Ni3In (space group P63/mmc), +4.5% biaxial strain in the (0001) plane, other dimensions held by HSE06 hybrid DFT → calculated band gap 0.00 eV; vs measured: unstrained Ni3In (P63/mmc): band gap = 0 eV (a metal, no gap)
Os₄Si₃Ge₃ (space group C222) by MS1 (remark: doubtful: it includes the strain energy of another functional's geometry) → energy of formation -0.14 eV/atom
Hf₂CSe MAX phase by SCAN → energy of formation -1.30 eV/atom
PbZn₃S₃Te (space group R3m) by r2SCANh → calculated band gap 0.97 eV
Li-Zr-In compound LiZr₄In (space group Cmmm) by r2SCAN+SOC → volume 22.0 Å³/atom
Rb₂NiCl₅ (rubidium nickel chloride) (space group I4mm) by r2SCAN meta-GGA → net moment 0.12 μB/atom
Mo-Pd compound MoPd (space group R-3m) by r2SCAN meta-GGA → volume 15.2 Å³/atom
HgInAsSe (space group R3m), shear strain of +1.12% between the [1-100] and [11-20] directions by r2SCAN meta-GGA → reflectance at 589 nm 37.47 %, refractive index at 589 nm 3.741, extinction coefficient at 589 nm 1.206, refractive index at 193 nm 1.859, extinction coefficient at 193 nm 1.872